Relaxed structures from a DFT study of Pt on Sb's site in Sb2Se3 (Pnma)

They can include metastable forms and reference structures, such as a clean host or a free molecule. Learned potentials proposed many of the starting structures, and made any amorphous part.

A periodic cell (PtSb23Se36, atomic moments summing to 0.7 μB), relaxed in r2SCAN+rVV10:
60
Lattice="0 0 -11.609 0 -11.9659 0 -12.0115 0 0" pbc="T T T"
Sb -4.289 -8.952 -11.182
Sb -4.332 -4.976 -11.205
Sb -4.292 -0.976 -11.183
Se -10.389 -8.808 -10.971
Se -10.484 -4.865 -11.034
Se -10.473 -1.006 -11.02
Se -6.672 -1.002 -10.151
Se -6.681 -8.966 -10.149
Se -6.701 -4.966 -10.146
Pt -11.395 -10.97 -9.857
Sb -11.711 -6.945 -9.633
Sb -11.684 -2.935 -9.638
Se -3.527 -10.963 -9.376
Se -3.507 -6.964 -9.393
Se -3.481 -2.97 -9.395
Se -9.543 -11.148 -8.246
Se -0.449 -9.39 -8.123
Se -9.515 -6.881 -8.083
Se -9.586 -3.028 -8.033
Sb -5.692 -10.93 -7.813
Sb -5.665 -6.943 -7.776
Sb -5.633 -2.954 -7.793
Se -0.721 -1.007 -7.188
Se -0.757 -4.98 -7.133
Sb -10.287 -9.13 -6.585
Se -4.488 -8.942 -6.449
Se -4.466 -4.949 -6.437
Se -4.491 -0.931 -6.431
Sb -10.332 -5.072 -6.179
Sb -10.311 -1.024 -6.244
Sb -1.696 -2.915 -5.409
Se -7.611 -10.984 -5.231
Se -7.58 -7.011 -5.218
Se -7.565 -3.031 -5.221
Sb -1.775 -10.92 -5.13
Sb -1.821 -6.963 -5.14
Se -11.32 -10.899 -4.365
Se -11.358 -7.135 -4.43
Se -11.384 -2.954 -4.228
Sb -6.408 -9.004 -3.884
Sb -6.416 -1.024 -3.869
Sb -6.407 -5.015 -3.824
Se -2.498 -5.046 -3.485
Se -2.479 -0.821 -3.401
Se -2.483 -9.022 -3.273
Se -8.575 -8.978 -2.288
Se -8.595 -5.001 -2.288
Se -8.593 -0.994 -2.299
Sb -0.257 -4.969 -1.934
Sb -0.187 -0.961 -1.893
Sb -0.189 -8.911 -1.766
Se -5.408 -2.987 -1.566
Se -5.408 -10.971 -1.541
Se -5.401 -6.975 -1.521
Se -1.528 -2.964 -0.736
Sb -7.773 -10.998 -0.486
Sb -7.802 -7.03 -0.467
Se -1.493 -6.93 -0.547
Sb -7.8 -3.024 -0.488
Se -1.131 -10.9 -0.124

A periodic cell (PtSb23Se36, charge -2, atomic moments summing to 0.7 μB), relaxed in r2SCAN+rVV10:
60
Lattice="0 0 -11.609 0 -11.9659 0 -12.0115 0 0" pbc="T T T"
Sb -4.286 -9.013 -11.245
Se -10.426 -1.361 -11.151
Sb -4.293 -0.934 -11.246
Se -10.364 -8.643 -11.114
Sb -4.259 -4.973 -11.108
Se -10.561 -5.012 -10.85
Pt -10.237 -10.993 -10.528
Se -6.658 -8.965 -10.116
Se -6.663 -1.006 -10.122
Se -6.633 -4.982 -10.033
Sb -11.738 -7.019 -9.569
Sb -11.767 -3.004 -9.589
Se -3.509 -10.962 -9.386
Se -3.463 -6.984 -9.337
Se -3.462 -2.968 -9.342
Se -9.502 -10.968 -8.152
Se -9.558 -6.986 -7.984
Se -9.571 -2.98 -8.026
Sb -5.665 -10.929 -7.789
Sb -5.618 -6.932 -7.784
Sb -5.611 -2.962 -7.767
Se -0.7 -9.028 -7.244
Se -0.672 -4.97 -7.204
Se -0.704 -0.929 -7.233
Se -4.472 -8.96 -6.415
Se -4.468 -4.945 -6.383
Se -4.471 -0.93 -6.404
Sb -10.297 -9.04 -6.309
Sb -10.29 -0.946 -6.344
Sb -10.313 -4.992 -6.145
Sb -1.729 -7.02 -5.367
Sb -1.758 -10.944 -5.27
Sb -1.732 -2.891 -5.336
Se -7.546 -3.002 -5.155
Se -7.551 -11.006 -5.127
Se -7.543 -7.041 -5.147
Se -11.363 -6.994 -4.297
Se -11.379 -2.966 -4.252
Se -11.394 -10.959 -4.214
Sb -6.366 -9.017 -3.755
Sb -6.432 -5.02 -3.764
Sb -6.36 -1.025 -3.772
Se -2.529 -8.949 -3.477
Se -2.514 -4.975 -3.533
Se -2.517 -0.974 -3.456
Se -8.55 -8.969 -2.215
Se -8.628 -4.988 -2.246
Se -8.547 -1.013 -2.215
Sb -0.395 -4.966 -1.981
Sb -0.347 -8.956 -1.905
Sb -0.297 -0.953 -1.92
Se -5.277 -10.964 -1.499
Se -5.354 -6.962 -1.513
Se -5.362 -3.015 -1.508
Se -1.56 -6.95 -0.556
Se -1.543 -2.972 -0.585
Se -1.301 -10.942 -0.417
Sb -7.768 -7.01 -0.435
Sb -7.776 -2.981 -0.435
Sb -7.887 -10.984 -0.301

A periodic cell (PtSb23Se36, charge -3), relaxed in r2SCAN+rVV10 with forces of up to 0.10 eV/Å left:
60
Lattice="0 0 -11.609 0 -11.9659 0 -12.0115 0 0" pbc="T T T"
Sb -4.328 -9.041 -11.284
Sb -4.328 -0.922 -11.283
Se -10.391 -8.64 -11.169
Se -10.444 -1.388 -11.204
Sb -4.268 -4.969 -11.091
Se -10.567 -5.026 -10.863
Pt -10.199 -11.008 -10.659
Se -6.693 -8.954 -10.129
Se -6.69 -0.995 -10.135
Se -6.65 -4.973 -10.038
Sb -11.732 -3.019 -9.557
Sb -11.703 -7.028 -9.536
Se -3.547 -10.955 -9.398
Se -3.476 -6.971 -9.34
Se -3.476 -2.954 -9.346
Se -9.663 -10.972 -8.129
Se -9.546 -6.995 -7.965
Se -9.559 -2.995 -8.006
Sb -5.701 -10.915 -7.808
Sb -5.633 -6.925 -7.803
Sb -5.633 -2.946 -7.788
Se -0.703 -8.996 -7.205
Se -0.665 -4.983 -7.189
Se -0.706 -0.968 -7.205
Se -4.491 -8.954 -6.43
Se -4.491 -4.929 -6.393
Se -4.49 -0.904 -6.427
Sb -10.289 -9.109 -6.265
Sb -10.288 -0.915 -6.304
Sb -10.321 -5.017 -6.115
Sb -1.773 -10.961 -5.282
Sb -1.743 -7.043 -5.347
Sb -1.754 -2.905 -5.305
Se -7.54 -2.98 -5.159
Se -7.541 -10.989 -5.125
Se -7.539 -7.033 -5.143
Se -11.392 -10.968 -4.248
Se -11.404 -6.979 -4.235
Se -11.413 -2.994 -4.202
Sb -6.439 -5.009 -3.776
Sb -6.348 -1.006 -3.764
Sb -6.35 -9.015 -3.732
Se -2.539 -8.969 -3.487
Se -2.57 -4.971 -3.501
Se -2.525 -0.971 -3.469
Se -8.641 -4.976 -2.258
Se -8.565 -8.95 -2.243
Se -8.558 -1.017 -2.243
Sb -0.427 -4.955 -1.996
Sb -0.31 -0.937 -1.857
Sb -0.366 -8.954 -1.85
Se -5.175 -10.954 -1.575
Se -5.375 -6.947 -1.521
Se -5.373 -3.002 -1.515
Se -1.594 -6.962 -0.558
Se -1.576 -2.943 -0.579
Se -1.378 -10.941 -0.381
Sb -7.794 -7.018 -0.44
Sb -7.798 -2.97 -0.446
Sb -7.964 -10.985 -0.35

A periodic cell (PtSb23Se36, atomic moments summing to 0.7 μB), relaxed in r2SCAN+rVV10:
60
Lattice="0 0 -11.609 0 -11.9659 0 -12.0115 0 0" pbc="T T T"
Sb -4.293 -8.935 -11.171
Sb -4.312 -4.943 -11.195
Sb -4.274 -0.963 -11.173
Se -10.461 -9.002 -10.955
Se -10.47 -5.205 -11.028
Se -10.394 -1.231 -10.995
Se -6.669 -8.951 -10.118
Se -6.684 -4.995 -10.14
Se -6.667 -0.993 -10.139
Pt -11.402 -11.016 -9.875
Sb -11.737 -3.074 -9.678
Sb -11.722 -7.053 -9.624
Se -3.51 -10.939 -9.369
Se -3.481 -6.966 -9.372
Se -3.494 -2.983 -9.386
Se -9.561 -10.849 -8.239
Se -0.484 -0.623 -8.179
Se -9.527 -3.136 -8.109
Se -9.61 -6.992 -7.988
Sb -5.665 -10.928 -7.797
Sb -5.631 -6.936 -7.776
Sb -5.649 -2.951 -7.751
Se -0.748 -9.006 -7.162
Se -0.764 -4.989 -7.107
Sb -10.32 -0.923 -6.652
Se -4.485 -8.941 -6.412
Se -4.462 -4.935 -6.408
Se -4.457 -0.95 -6.442
Sb -10.345 -9.024 -6.197
Sb -10.334 -5.001 -6.189
Sb -1.701 -7.088 -5.375
Se -7.612 -11.023 -5.229
Se -7.575 -6.993 -5.203
Se -7.572 -2.999 -5.212
Sb -1.805 -11.006 -5.101
Sb -1.813 -3.029 -5.051
Se -11.349 -11.093 -4.345
Se -11.361 -7.038 -4.243
Se -11.384 -2.944 -4.232
Sb -6.4 -1.011 -3.871
Sb -6.443 -8.998 -3.848
Sb -6.409 -4.994 -3.82
Se -2.469 -9.132 -3.372
Se -2.521 -4.968 -3.431
Se -2.501 -0.936 -3.217
Se -8.606 -8.981 -2.275
Se -8.592 -4.968 -2.271
Se -8.552 -0.992 -2.262
Sb -0.253 -5.025 -1.926
Sb -0.175 -9.018 -1.804
Sb -0.163 -1.065 -1.842
Se -5.393 -6.983 -1.561
Se -5.4 -10.953 -1.518
Se -5.386 -2.986 -1.515
Se -1.536 -7.033 -0.662
Se -1.459 -3.015 -0.564
Sb -7.76 -10.948 -0.453
Sb -7.781 -6.942 -0.476
Sb -7.785 -2.95 -0.443
Se -1.124 -11.016 -0.132

A periodic cell (PtSb23Se36, charge +1), relaxed in r2SCAN+rVV10 with forces of up to 0.17 eV/Å left:
60
Lattice="0 0 -11.609 0 -11.9659 0 -12.0115 0 0" pbc="T T T"
Sb -4.25 -8.978 -11.191
Sb -4.256 -0.975 -11.154
Sb -4.305 -4.967 -11.134
Se -10.449 -1.243 -10.973
Se -10.663 -4.969 -10.825
Se -10.358 -8.533 -10.49
Pt -10.834 -10.891 -10.314
Se -6.596 -8.969 -10.092
Se -6.632 -0.964 -10.092
Se -6.67 -4.959 -10.046
Sb -0.299 -6.814 -9.869
Sb -11.945 -2.953 -9.662
Se -3.435 -10.95 -9.366
Se -3.523 -6.973 -9.326
Se -3.492 -2.955 -9.32
Se -9.476 -7.444 -8.458
Se -9.453 -11.063 -8.275
Se -9.638 -3.004 -8.09
Sb -5.605 -10.924 -7.795
Sb -5.686 -6.934 -7.7
Sb -5.648 -2.933 -7.726
Se -0.751 -9.025 -7.27
Se -0.834 -4.967 -7.226
Se -0.722 -0.903 -7.193
Sb -10.301 -9.094 -6.506
Sb -10.258 -0.991 -6.484
Se -4.501 -4.936 -6.362
Se -4.468 -0.939 -6.353
Se -4.494 -8.925 -6.346
Sb -10.458 -4.87 -6.229
Sb -1.736 -7.027 -5.388
Sb -1.769 -2.901 -5.288
Se -7.607 -10.995 -5.175
Sb -1.733 -10.973 -5.239
Se -7.648 -6.996 -5.208
Se -7.601 -2.995 -5.169
Se -11.349 -6.996 -4.358
Se -11.255 -3.044 -4.44
Se -11.326 -10.914 -4.187
Sb -6.458 -8.988 -3.866
Sb -6.457 -5.001 -3.821
Sb -6.399 -1.003 -3.816
Se -2.493 -4.97 -3.511
Se -2.44 -8.995 -3.367
Se -2.345 -0.974 -3.362
Sb -0.039 -8.998 -2.343
Se -8.603 -8.945 -2.187
Se -8.604 -4.972 -2.195
Se -8.555 -0.969 -2.197
Sb -0.356 -4.956 -1.968
Sb -0.054 -1.082 -1.827
Se -5.381 -10.943 -1.493
Se -5.352 -6.942 -1.492
Se -5.37 -2.991 -1.503
Se -1.563 -6.909 -0.633
Se -1.536 -2.948 -0.569
Sb -7.766 -10.945 -0.396
Se -0.689 -10.898 -0.352
Sb -7.717 -6.941 -0.431
Sb -7.73 -2.961 -0.41

A periodic cell (PtSb23Se36, atomic moments summing to 0.7 μB), relaxed in r2SCAN+rVV10:
60
Lattice="0 0 -11.609 0 -11.9659 0 -12.0115 0 0" pbc="T T T"
Sb -4.324 -8.958 -11.155
Se -10.494 -5.041 -11.062
Sb -4.289 -4.949 -11.132
Sb -4.318 -0.944 -11.15
Se -10.734 -0.761 -10.864
Se -10.714 -9.259 -10.841
Se -6.692 -8.946 -10.072
Se -6.67 -4.965 -10.091
Se -6.69 -0.976 -10.077
Sb -11.668 -7.071 -9.594
Sb -11.674 -2.946 -9.598
Se -3.506 -10.935 -9.357
Se -3.475 -6.961 -9.352
Se -3.465 -2.956 -9.352
Pt -11.547 -10.996 -9.248
Se -9.459 -7 -8.128
Se -9.456 -3.04 -8.147
Se -9.259 -10.998 -8.028
Sb -5.683 -10.922 -7.786
Sb -5.638 -6.94 -7.776
Sb -5.631 -2.927 -7.765
Se -0.395 -9.24 -7.621
Se -0.398 -0.791 -7.65
Se -0.608 -4.999 -7.342
Se -4.501 -8.934 -6.405
Se -4.481 -4.928 -6.41
Se -4.489 -0.93 -6.401
Sb -10.107 -9.047 -6.29
Sb -10.246 -5.029 -6.274
Sb -10.106 -1.023 -6.32
Sb -1.688 -10.97 -5.372
Sb -1.728 -6.929 -5.366
Sb -1.739 -3.053 -5.326
Se -7.566 -6.998 -5.158
Se -7.564 -2.998 -5.166
Se -7.555 -10.986 -5.127
Se -11.326 -7.051 -4.46
Se -11.288 -11.008 -4.411
Se -11.334 -2.967 -4.423
Sb -6.414 -8.982 -3.752
Sb -6.382 -5.001 -3.815
Sb -6.412 -1.018 -3.761
Se -2.443 -8.973 -3.624
Se -2.449 -4.998 -3.607
Se -2.463 -1.011 -3.598
Se -8.614 -8.958 -2.213
Se -8.559 -4.968 -2.245
Se -8.607 -0.986 -2.208
Sb -0.34 -9.037 -1.867
Sb -0.178 -4.986 -1.864
Sb -0.335 -0.947 -1.897
Se -5.417 -6.951 -1.482
Se -5.425 -2.977 -1.467
Se -5.456 -10.95 -1.439
Se -1.714 -10.973 -0.731
Se -1.565 -6.948 -0.713
Se -1.549 -3.018 -0.706
Sb -7.861 -10.955 -0.382
Sb -7.802 -6.949 -0.416
Sb -7.81 -2.993 -0.408

A periodic cell (PtSb47Se72, charge -2, atomic moments summing to 0.7 μB), relaxed in r2SCAN+rVV10:
120
Lattice="0 11.9659 11.609 0 11.9659 -11.609 -12.0115 0 11.609" pbc="T T T"
Se -0.679 10.982 -7.393
Se -0.674 14.929 -7.392
Sb -1.707 9.048 -5.494
Sb -1.714 12.958 -5.456
Sb -6.367 10.963 -3.791
Se -2.541 7.024 -3.58
Se -2.525 10.98 -3.627
Se -2.522 14.938 -3.628
Se -8.557 10.95 -2.244
Sb -0.384 10.99 -2.067
Sb -0.382 14.908 -2.067
Sb -0.4 7.061 -2.022
Sb -0.395 18.838 -2.015
Sb -0.247 3.081 -1.909
Se -5.366 8.958 -1.538
Se -5.419 12.963 -1.483
Se -5.361 16.962 -1.537
Se -1.564 5.064 -0.631
Se -1.565 9.035 -0.638
Se -1.539 12.958 -0.648
Se -1.566 16.873 -0.636
Se -1.559 20.849 -0.635
Sb -7.775 8.973 -0.449
Sb -7.975 12.958 -0.329
Sb -4.35 11.028 0.347
Sb -4.348 14.906 0.348
Sb -4.269 7.026 0.439
Sb -4.276 18.904 0.436
Se -10.436 10.559 0.457
Pt -10.621 12.954 0.968
Se -6.647 6.969 1.503
Se -6.727 10.96 1.468
Se -6.726 14.957 1.47
Se -3.478 5.003 2.249
Se -3.503 9.001 2.223
Se -3.542 12.962 2.196
Se -3.502 16.923 2.221
Se -3.481 20.927 2.247
Se -9.495 12.953 3.242
Se -9.541 8.922 3.509
Se -9.536 16.99 3.517
Sb -5.651 4.999 3.81
Sb -5.643 8.979 3.807
Sb -5.688 12.973 3.827
Sb -5.641 16.963 3.809
Sb -5.653 20.946 3.804
Se -0.665 7.037 4.372
Se -0.648 10.979 4.384
Se -0.645 14.932 4.377
Se -0.667 18.88 4.368
Sb -10.247 11.053 5.1
Sb -10.248 14.859 5.111
Se -4.477 2.999 5.17
Se -4.476 6.996 5.174
Se -4.472 10.988 5.17
Se -4.468 14.952 5.172
Se -4.472 18.948 5.17
Se -4.474 22.939 5.164
Sb -10.295 7.008 5.415
Sb -10.295 18.907 5.42
Sb -1.697 4.903 6.112
Sb -1.757 8.955 6.341
Sb -1.757 16.955 6.327
Se -7.53 0.987 6.444
Se -7.537 4.966 6.444
Se -7.56 8.968 6.414
Se -7.561 12.955 6.412
Sb -1.754 12.96 6.424
Se -7.556 16.93 6.416
Se -7.536 20.933 6.444
Se -11.373 9.013 7.246
Se -11.359 16.89 7.235
Se -11.373 5.006 7.346
Se -11.38 12.954 7.255
Sb -6.369 2.966 7.822
Sb -6.38 6.971 7.789
Sb -6.362 10.953 7.754
Sb -6.355 14.944 7.762
Sb -6.377 18.923 7.79
Se -2.54 6.919 8.034
Se -2.522 10.994 8.206
Se -2.524 14.927 8.204
Se -8.559 7.008 9.337
Se -8.53 10.974 9.344
Se -8.527 14.94 9.346
Se -8.557 18.902 9.338
Se -8.558 3.004 9.365
Sb -0.241 10.855 9.697
Se -5.359 8.969 10.102
Se -5.339 12.962 10.093
Se -5.361 16.953 10.102
Sb -7.744 8.966 11.142
Sb -7.725 12.953 11.139
Sb -7.741 16.939 11.146
Sb -7.773 4.969 11.163
Se -0.897 12.955 11.319
Sb -4.228 10.956 12.045
Sb -4.225 14.981 12.043
Se -10.425 3.385 12.065
Se -10.495 7.065 12.249
Se -10.447 10.993 12.247
Se -10.492 18.848 12.249
Se -10.441 14.914 12.254
Se -6.653 6.984 13.114
Se -6.612 10.969 13.094
Se -6.609 14.951 13.095
Sb -11.74 5.092 13.553
Sb -11.638 9.048 13.619
Sb -11.636 12.959 13.63
Sb -11.639 16.874 13.614
Sb -11.753 20.828 13.555
Se -3.444 12.967 13.84
Se -9.494 8.982 15.206
Se -9.485 12.956 15.213
Se -9.496 16.935 15.204
Sb -5.621 12.972 15.384
Sb -10.283 10.965 17.016
Sb -10.282 14.957 17.018
Se -11.373 8.944 18.967
Se -11.349 12.962 18.994

A periodic cell (PtSb47Se72, atomic moments summing to 0.7 μB), relaxed in r2SCAN+rVV10:
120
Lattice="0 11.9659 11.609 0 11.9659 -11.609 -12.0115 0 11.609" pbc="T T T"
Se -0.731 10.952 -7.432
Se -0.74 14.934 -7.424
Sb -1.739 9.045 -5.519
Sb -1.762 12.952 -5.481
Sb -6.372 10.941 -3.851
Se -2.532 7.024 -3.593
Se -2.544 10.961 -3.645
Se -2.533 14.926 -3.648
Se -8.541 10.948 -2.265
Sb -0.387 10.993 -2.101
Sb -0.384 14.889 -2.089
Sb -0.22 3.099 -2.014
Sb -0.389 7.073 -2.041
Sb -0.382 18.805 -2.03
Se -5.362 8.961 -1.53
Se -5.385 12.953 -1.517
Se -5.356 16.944 -1.531
Se -1.532 5.076 -0.665
Se -1.547 12.944 -0.679
Se -1.559 16.847 -0.652
Se -1.551 9.041 -0.646
Se -1.531 20.812 -0.647
Sb -7.744 8.964 -0.461
Sb -7.767 12.948 -0.451
Sb -4.277 6.992 0.402
Sb -4.284 10.969 0.411
Sb -4.286 14.944 0.416
Sb -4.285 18.922 0.409
Se -10.494 10.641 0.587
Pt -10.967 12.957 1.167
Se -6.654 6.97 1.471
Se -6.676 10.956 1.467
Se -6.678 14.944 1.468
Se -3.496 4.982 2.213
Se -3.488 8.979 2.219
Se -3.485 12.955 2.226
Se -3.494 16.929 2.229
Se -3.498 20.921 2.226
Se -9.56 12.944 3.205
Se -9.579 8.884 3.488
Se -9.586 16.994 3.465
Sb -5.664 4.998 3.79
Sb -5.642 8.982 3.809
Sb -5.635 12.958 3.83
Sb -5.649 16.941 3.817
Sb -5.673 20.928 3.785
Se -0.705 7.059 4.362
Se -0.639 10.974 4.381
Se -0.641 14.911 4.37
Se -0.695 18.822 4.366
Se -4.49 2.996 5.139
Sb -10.33 11.002 5.11
Sb -10.319 14.897 5.069
Se -4.498 22.921 5.142
Se -4.47 6.988 5.152
Se -4.45 10.966 5.183
Se -4.462 14.951 5.19
Se -4.48 18.935 5.158
Sb -10.297 6.983 5.351
Sb -10.317 18.9 5.362
Sb -1.733 4.892 6.089
Sb -1.738 8.925 6.334
Sb -1.735 16.957 6.32
Se -7.534 0.979 6.407
Se -7.535 4.977 6.405
Se -7.567 8.95 6.387
Se -7.597 12.941 6.37
Sb -1.713 12.927 6.414
Se -7.581 16.933 6.391
Se -7.549 20.905 6.41
Se -11.366 9.025 7.165
Se -11.408 12.946 7.198
Se -11.363 16.869 7.169
Se -11.353 4.985 7.377
Sb -6.394 10.958 7.727
Sb -6.408 14.926 7.731
Sb -6.362 2.97 7.759
Sb -6.363 6.973 7.759
Sb -6.375 18.905 7.763
Se -2.535 6.901 8.029
Se -2.483 10.992 8.237
Se -2.492 14.887 8.23
Se -8.532 2.989 9.339
Se -8.535 6.983 9.327
Se -8.546 10.959 9.327
Se -8.556 14.938 9.335
Se -8.541 18.916 9.341
Sb -0.209 10.797 9.642
Se -5.358 8.964 10.08
Se -5.352 12.946 10.058
Se -5.365 16.938 10.082
Sb -7.738 4.969 11.143
Sb -7.742 8.962 11.121
Sb -7.73 12.949 11.114
Sb -7.745 16.933 11.135
Se -0.876 12.938 11.264
Sb -4.246 10.947 12.023
Sb -4.243 14.965 12.015
Se -10.489 3.291 12.175
Se -10.493 7.056 12.216
Se -10.445 10.997 12.211
Se -10.45 14.895 12.224
Se -10.491 18.829 12.222
Se -6.661 6.969 13.084
Se -6.619 10.959 13.077
Se -6.616 14.942 13.069
Sb -11.83 5.132 13.482
Sb -11.809 20.766 13.517
Sb -11.649 9.055 13.556
Sb -11.653 12.951 13.596
Sb -11.651 16.848 13.582
Se -3.449 12.955 13.814
Se -9.493 8.974 15.16
Se -9.482 12.941 15.173
Se -9.492 16.909 15.165
Sb -5.627 12.961 15.345
Sb -10.251 10.94 16.953
Sb -10.261 14.926 16.965
Se -11.343 8.922 18.967
Se -11.323 12.951 19.019

A periodic cell (PtSb47Se72, charge +1), relaxed in r2SCAN+rVV10:
120
Lattice="0 11.9659 11.609 0 11.9659 -11.609 -12.0115 0 11.609" pbc="T T T"
Se -0.417 11.237 -7.934
Se -0.414 14.674 -7.936
Sb -1.778 8.835 -5.33
Sb -1.828 12.955 -5.235
Sb -6.347 10.956 -3.802
Se -2.466 7.035 -3.518
Se -2.514 11.001 -3.526
Se -2.506 14.902 -3.516
Se -8.518 10.962 -2.219
Sb -0.317 11.001 -1.955
Sb -0.215 7.055 -1.887
Sb -0.306 14.896 -1.927
Sb -0.209 18.837 -1.875
Sb -0.219 2.994 -1.773
Se -5.353 8.965 -1.476
Se -5.351 12.958 -1.469
Se -5.352 16.945 -1.475
Se -1.477 5.084 -0.633
Se -1.518 9.045 -0.638
Se -1.515 12.948 -0.582
Se -1.521 16.857 -0.628
Se -1.478 20.811 -0.638
Sb -7.727 8.965 -0.418
Sb -7.728 12.954 -0.416
Sb -4.25 6.963 0.465
Sb -4.25 10.962 0.459
Sb -4.244 14.959 0.466
Sb -4.25 18.96 0.461
Se -10.475 11.016 0.706
Se -6.63 6.97 1.504
Se -6.621 10.96 1.527
Se -6.618 14.952 1.528
Pt -11.465 12.954 2.016
Se -3.462 4.971 2.265
Se -3.439 8.96 2.256
Se -3.431 12.956 2.261
Se -3.437 16.953 2.262
Se -3.462 20.945 2.264
Se -9.408 12.949 3.382
Se -9.441 8.854 3.512
Se -9.434 17.048 3.508
Sb -5.634 4.981 3.846
Sb -5.595 8.977 3.84
Sb -5.575 12.96 3.846
Sb -5.596 16.94 3.835
Sb -5.635 20.94 3.842
Se -0.661 7.024 4.408
Se -0.638 10.957 4.432
Se -0.639 14.937 4.436
Se -0.661 18.878 4.401
Se -4.476 2.969 5.188
Se -4.434 6.966 5.201
Sb -10.209 10.993 5.171
Se -4.419 10.957 5.218
Sb -10.209 14.912 5.178
Se -4.418 14.956 5.22
Se -4.442 18.948 5.202
Se -4.479 22.949 5.187
Sb -10.256 6.97 5.415
Sb -10.246 18.928 5.399
Sb -1.77 5.082 6.29
Sb -1.67 9.032 6.35
Se -7.516 4.98 6.445
Se -7.53 8.959 6.426
Se -7.573 12.951 6.403
Sb -1.674 16.845 6.356
Se -7.532 16.945 6.432
Se -7.519 20.934 6.443
Se -7.544 0.988 6.471
Sb -1.736 12.936 6.484
Se -11.36 9.093 7.146
Se -11.353 12.955 7.093
Se -11.348 16.805 7.141
Se -11.314 4.976 7.414
Sb -6.347 2.98 7.805
Sb -6.328 6.977 7.801
Sb -6.386 10.96 7.788
Sb -6.385 14.942 7.798
Sb -6.335 18.928 7.798
Se -2.456 6.892 8.094
Se -2.477 11.007 8.283
Se -2.47 14.885 8.278
Se -8.514 2.984 9.39
Se -8.5 6.959 9.364
Se -8.541 10.962 9.368
Se -8.543 14.943 9.37
Se -8.505 18.949 9.365
Sb -0.218 10.931 9.824
Se -5.341 8.98 10.108
Se -5.355 12.955 10.117
Se -5.347 16.93 10.099
Sb -7.725 4.979 11.194
Sb -7.73 8.952 11.162
Sb -7.732 12.954 11.178
Sb -7.731 16.957 11.165
Se -1.226 12.951 11.521
Sb -4.258 10.99 12.079
Sb -4.264 14.936 12.077
Se -10.436 7.086 12.183
Se -10.438 18.817 12.198
Se -10.47 2.922 12.316
Se -10.454 11.002 12.271
Se -10.461 14.9 12.27
Se -6.627 6.978 13.117
Se -6.638 10.951 13.114
Se -6.644 14.961 13.114
Sb -11.639 4.979 13.618
Sb -11.611 9.003 13.624
Sb -11.613 16.898 13.638
Sb -11.643 20.927 13.624
Sb -11.64 12.947 13.661
Se -3.527 12.962 13.905
Se -9.48 8.984 15.213
Se -9.492 12.951 15.239
Se -9.476 16.918 15.218
Sb -5.706 12.962 15.45
Sb -10.263 10.967 17.074
Sb -10.256 14.931 17.063
Se -11.311 8.957 19.024
Se -11.311 12.949 19.03

A periodic cell (PtSb47Se72, charge +3), relaxed in r2SCAN+rVV10:
120
Lattice="0 11.9659 11.609 0 11.9659 -11.609 -12.0115 0 11.609" pbc="T T T"
Se -0.383 11.19 -7.644
Se -0.353 14.723 -7.581
Sb -1.736 12.968 -5.353
Sb -1.811 8.98 -5.251
Sb -6.428 10.951 -3.808
Se -2.488 14.901 -3.562
Se -2.502 7.109 -3.523
Se -2.503 11.051 -3.53
Sb -0.288 3.228 -2.377
Se -8.595 10.946 -2.194
Sb -0.272 7.152 -1.858
Sb -0.318 11.009 -1.917
Sb -0.31 14.929 -1.947
Sb -0.283 18.795 -1.927
Se -5.4 8.973 -1.452
Se -5.435 12.942 -1.436
Se -5.418 16.899 -1.448
Se -1.427 5.12 -0.706
Se -1.433 20.821 -0.697
Se -1.579 9.098 -0.589
Se -1.554 12.979 -0.611
Se -1.569 16.845 -0.622
Sb -7.773 8.934 -0.389
Sb -7.802 12.896 -0.38
Sb -4.283 6.971 0.436
Sb -4.31 10.946 0.485
Sb -4.318 14.924 0.503
Sb -4.282 18.911 0.453
Se -1.015 1.814 0.62
Se -10.602 11.134 0.865
Se -6.657 6.95 1.506
Se -6.684 10.947 1.554
Se -6.67 14.916 1.61
Se -3.478 4.952 2.249
Se -3.471 20.94 2.23
Se -3.492 8.944 2.269
Se -3.461 12.932 2.284
Se -3.482 16.942 2.269
Pt -11.46 12.939 2.44
Se -9.489 8.878 3.512
Se -9.479 16.972 3.472
Se -9.313 12.919 3.641
Sb -5.648 4.946 3.831
Sb -5.618 12.948 3.843
Sb -5.653 16.947 3.838
Sb -5.629 20.945 3.829
Sb -5.645 8.94 3.86
Se -0.643 7.038 4.358
Se -0.696 10.961 4.398
Se -0.716 14.979 4.397
Se -0.685 18.889 4.397
Se -4.487 2.943 5.198
Se -4.469 6.929 5.204
Se -4.462 10.904 5.235
Se -4.473 14.959 5.209
Se -4.46 18.955 5.195
Se -4.484 22.945 5.205
Sb -10.219 7.032 5.276
Sb -10.2 18.841 5.254
Sb -10.145 10.932 5.401
Sb -10.109 14.868 5.426
Sb -1.791 9.016 6.249
Sb -1.777 17.047 6.166
Sb -1.777 5.023 6.324
Sb -1.812 13.001 6.277
Se -7.609 0.97 6.434
Se -7.583 4.938 6.426
Se -7.56 8.907 6.45
Se -7.547 16.98 6.43
Se -7.573 20.938 6.432
Se -7.523 12.936 6.461
Se -11.362 9.066 7.187
Se -11.297 12.946 7.197
Se -11.341 16.876 7.189
Se -11.446 4.993 7.414
Sb -6.448 2.956 7.818
Sb -6.388 6.917 7.793
Sb -6.385 14.951 7.83
Sb -6.373 18.952 7.8
Sb -6.383 10.919 7.85
Se -2.514 6.88 8.072
Se -2.562 10.974 8.135
Se -2.602 14.929 8.131
Se -8.607 2.956 9.411
Se -8.556 6.924 9.382
Sb -0.242 10.744 9.351
Se -8.574 10.929 9.366
Se -8.567 14.961 9.355
Se -8.537 18.946 9.374
Se -5.398 12.946 10.041
Se -5.385 8.936 10.105
Se -5.366 16.939 10.11
Sb -7.756 12.947 11.13
Sb -7.793 4.983 11.184
Sb -7.754 8.942 11.188
Sb -7.745 16.955 11.175
Sb -4.274 10.934 12.046
Sb -4.269 14.957 12.088
Se -10.485 14.938 12.25
Se -10.479 18.893 12.21
Se -10.53 7.052 12.262
Se -10.489 11.025 12.258
Se -10.844 2.766 12.391
Se -6.658 6.965 13.116
Se -6.651 10.94 13.069
Se -6.656 14.941 13.101
Sb -11.751 12.986 13.529
Sb -11.717 20.976 13.549
Sb -11.692 9.034 13.623
Sb -11.688 16.95 13.57
Sb -11.793 5.054 13.686
Se -3.529 12.914 13.865
Se -9.489 9.018 15.148
Se -9.508 16.919 15.142
Se -9.559 12.975 15.16
Sb -5.703 12.948 15.474
Sb -10.262 10.998 16.927
Sb -10.282 14.95 16.936
Se -11.425 12.976 18.945
Se -11.422 9.009 19.077
